Simulation summary

Mn2Co3Si (Cmmm, #65) by DFT-r2SCAN → energy of formation -0.33 eV/atom
Sc2Ti2O7 (C2/m, #12) by DFT-r2SCAN → energy of formation -3.56 eV/atom
CuGeAsSe (Pca2_1, #29) by DFT-r2SCAN → energy of formation -0.18 eV/atom
L12 FeNi3 by DFT-r2SCAN → energy of formation -0.13 eV/atom
Tm2O3 (Ia-3) by DFT-r2SCAN → energy of formation -4.01 eV/atom; vs experiment: formation enthalpy = -1889 kJ/mol (powder, 298 K, combustion calorimetry)
DyFe6GaGe5 (P-6m2, #187) by DFT-r2SCAN → energy of formation -0.25 eV/atom
Fe15O16 (P1) by r2SCAN+U → energy of formation -1.43 eV/atom
Hf4C3 (R-3m, #166) by DFT-r2SCAN → energy of formation -0.95 eV/atom
BaPt5Ge2 (Immm, #71) by DFT-r2SCAN → energy of formation -0.62 eV/atom
NbPt6Ga (P4/mmm, #123) by DFT-r2SCAN → energy of formation -0.61 eV/atom
Zr3V4Fe2 (P-1, #2) by DFT-PBEsol → energy of formation -0.17 eV/atom
Ti3W2MoB4 (Amm2, #38) by DFT-r2SCAN → energy of formation -0.69 eV/atom